Calculated properties

1. B1 CsI, +3% biaxial strain parallel to (111), zero out-of-plane strain: PBEsol E_strain 6.106 meV/atom, average in-plane stress (tensile positive) 0.560 GPa
2. BaCaRe2H18 (P-3m1), +2.4% uniaxial strain along [0001]: PBE m_h* (harmonic average over directions) 0.679 m_e, E_strain 0.779 meV/atom, uniaxial stress σ (positive in tension) 1.596 GPa
3. Ge2TeSe (Pmc21, #26), +2.4% (001) biaxial strain: rVV10 lowest optical-branch frequency at the BZ center (negative for an imaginary mode) 17.82 1/cm
4. AuCu2Sn (Pmmn): PBE electronic DOS in a window of about ±0.2 eV centered on the Fermi energy 0.271 states/eV per atom
5. wurtzite GaSb (P63mc, #186): PBEsol shear modulus (VRH average) 27.63 GPa, isotropic Young's modulus in the Voigt–Reuss–Hill (VRH) scheme 69.19 GPa, single-crystal elastic constant C11 90.98 GPa, single-crystal elastic constant C12 33.86 GPa, single-crystal elastic constant C13 17.15 GPa, single-crystal elastic constant C44 21.37 GPa; vs experimental value: GaSb (F-43m): shear modulus = 34.2 GPa (isotropic average of measured elastic constants); GaSb (zincblende, F-43m): Young's modulus = 88 GPa (isotropic polycrystal average)
6. KScZr2O6 (potassium scandium zirconium oxide) (I-42m, #121), 4.5 GPa: r²SCAN calculated electronic band gap 3.7 eV
7. PtCu3Sn4 intermetallic (P2/m, #10): PBEsol heat of formation -0.2 eV per atom
8. C54 TiSi2, +2% biaxial strain parallel to (001), zero out-of-plane strain: WC electronic DOS in a window of about ±0.2 eV centered on the Fermi energy 0.358 states/eV per atom
9. Mo2S3Te (P3m1, #156): PBE (remark: doubtful: it includes the strain energy of another functional's geometry) heat of formation -0.7 eV per atom
10. Al4GeSiS10 (Pmn21), +0.8% biaxial strain in the (001) plane: PBE maximum distance from Al to its first-shell neighbors 2.610 Å, out-of-plane strain normal to (001) -0.546 %
11. SnSiO4 (F-43m): PBE (remark: doubtful) heat of formation -2.0 eV per atom
12. BaSrZr2O6 (Amm2), +2% biaxial strain in the (001) plane: rigid-ion Morse (force field) (remark: doubtful) cell volume per atom 15 A^3/atom
13. CoCuAl6 intermetallic (P-6m2, #187): EAM (force field) cell volume per atom 17 A^3/atom
14. CsKFe4As4 (cesium potassium iron arsenide) (Cmmm, #65): PBE heat of formation -0.3 eV per atom
15. LaTa3O9 (lanthanum tantalum oxide) (C2/m, #12), uniaxial strain ε = -0.8% along [001]: PBEsol calculated electronic band gap 2.3 eV; vs experimental value: unstrained LaTa3O9 (perovskite): band gap = 3.87 eV
16. NiGa2O4 (R3m): PBEsol magnetization M 0.0 μ_B/atom
17. SnGeSiN4 (Pm, #6), [100] axis strained by +1%, remaining dimensions unchanged: PET-OMat-S+D3(BJ) (machine-learned potential) E_strain 0.670 meV/atom, uniaxial stress σ (positive in tension) 1.665 GPa
18. HfSiC2 (R3m, #160): PET-OMat-S (machine-learned potential) lowest optical-branch frequency at the BZ center (negative for an imaginary mode) 127.6 1/cm
19. TaNb5N6 (tantalum niobium nitride) (Pmm2, #25), +1% biaxial strain parallel to (100), zero out-of-plane strain: PBEsol mean NN distance 2.225 Å, minimum first-shell distance around Ta 2.223 Å, maximum distance from Ta to its first-shell neighbors 2.223 Å
20. In2SbAs (P-4m2, #115), 4 GPa: PBE cell volume per atom 30 A^3/atom
21. SrRuO3 (I4/mcm), +1.2% biaxial strain in the (001) plane: vdW-DF-cx magnetization M 0.3 μ_B/atom; vs experimental value: unstrained SrRuO3 (orthorhombic distorted perovskite (GdFeO3 type), Pnma): saturation moment per atom = 0.28 μB (high-field magnetization)
22. hexagonal close-packed Ta: PBE (remark: doubtful: it includes the strain energy of another functional's geometry) total energy with respect to the body-centered cubic phase 273.5 meV/atom
23. WC-type MoN (P-6m2, #187): SevenNet-0 (machine-learned potential) lowest optical-branch frequency at the BZ center (negative for an imaginary mode) 213.7 1/cm
24. CoAu2Cu3 intermetallic (P2/m, #10), -0.5% (001) biaxial strain: PBE maximum distance from Cu to its first-shell neighbors 2.761 Å, out-of-plane strain normal to (001) 0.373 %